| Crystal | Space group | System | Theory | Remark | Result | experiment |
|---|---|---|---|---|---|---|
| RbWCl₆(112̄0) | R3̄m | 14.2-Å-thick slab | HSE06 | - | density of states within about 0.2 eV of the Fermi level 0.639 states/eV per atom | - |
| ordered Sc₀.₂In₀.₄Ga₀.₄N | R3m | - | LDA | - | calculated widest gap near the Fermi level 0.599 eV; calculated gap between filled and empty levels 0.599 eV | - |
| LiTaCoGa(1 1 0) | F4̄3m | 10.3-Å-thick slab | LDA | doubtful: it includes the strain energy of another functional's geometry | surface energy 2.51 J/m² | - |
| Ca2In3 | Fdd2 | (100) surface, 5.4 Å film | r²SCAN+rVV10+SOC | doubtful: it includes the strain energy of another functional's geometry | surface energy 0.83 J/m² | - |
| NaLi₂LaP₂(101̄0) | P3̄m1 | 11.1-Å-thick slab | HISS | - | calculated smallest direct gap 1.571 eV | - |
| Hf₂Ti₂VSe₁₀ | C2/m | - | rVV10 | - | lowest optical phonon at the zone centre (negative if imaginary) 35.52 cm⁻¹ | - |
| GaAl₂N₃(0 1 0) | Cc | 14.1-Å-thick slab | HSE06 | - | calculated smallest direct gap 3.762 eV | GaAl2N3 (alloy, P63mc): band gap = 4.87 eV (film, optical transmittance and reflectance) |
| K3NaZn2Sn2 | Pm | neutral H interstitial, 32-atom cell | PBEsol+D3(BJ) | doubtful | net spin moment of the cell 0.261 μB; largest spin moment on one atom 0.010 μB | - |
| TiPtCuAl | F4̄3m | neutral Ti-on-Pt antisite, 32-site supercell, all Δμ = 0 relative to the elemental phases | vdW-DF3-opt1 | doubtful: it includes the strain energy of another functional's geometry | formation energy 2.85 eV | - |
| AgZnGa(1 1 0) | I4mm | 12.2-Å-thick slab | optB86b-vdW | - | density of states within about 0.2 eV of the Fermi level 0.292 states/eV per atom | - |
| Mg4Au3In | R-3m | (10-10) surface, 6.8 Å film | r²SCAN | doubtful: the cells may differ in a second way, such as a distortion that only some of them made, so their differences needn't come from the stated change | work function 3.90 eV | - |
| Ti6Pb2O | P-3m1 | - | PBEsol | - | lowest optical phonon at the zone centre (negative if imaginary) 81.74 cm⁻¹ | - |
| BaIn₂Te₄ | P4/nbm | - | PBEsol | - | elastic Debye temperature 150.2 K | - |
| L21 TaCo₂Al | - | As replacing Co, 1 of 16 replaced | HSE06 | - | substitution energy 1.84 eV | - |
| Fe3B2 | P4/mbm | - | r²SCAN | doubtful; without LO-TO splitting | highest zone-center phonon 735 cm⁻¹ | - |
| ordered In₀.₅Ga₀.₅As₀.₂₅Sb₀.₇₅ | Amm2 | Sn replacing Ga (next to 4 Sb), dopant: Sn, 12.5% | HSE06 | - | calculated gap between filled and empty levels 0.000 eV | - |
| Mg2Zn3STe4 | R3m | (11-20) surface, 6.4 Å film | r²SCAN | - | electron affinity 3.31 eV | - |
| NiAuIn₂ | - | (11-20) film, t ≈ 8 Å, outermost In atoms replaced with Al | PBEsol | - | work function 4.47 eV | - |
| ZrGe | Cmcm | - | GAM | doubtful: it includes the strain energy of another functional's geometry | formation energy -0.72 eV per atom | - |
| Mn(0001) | P6₃/mmc | 9.9-Å-thick slab | r²SCAN | - | density of states within about 0.2 eV of the Fermi level 0.968 states/eV per atom | - |
| Cs₂AuCuSe₂(0 1 0) | C2/m | 8.1-Å-thick slab | r²SCAN | - | ionization energy 2.76 eV | - |
| Cu₈In(1 0 0) | I4/mmm | 11.6-Å-thick slab | PBEsol | - | work function 4.50 eV | - |
| MgTiNi(1 0 0) | P4/nmm | 4.5-Å-thick slab | EAM (force field) | - | surface energy 1.13 J/m² | - |
| SmH₂(3 1 1) | Fm3̄m | 8.2-Å-thick slab | PBEsol | - | calculated band gap 0.00 eV | - |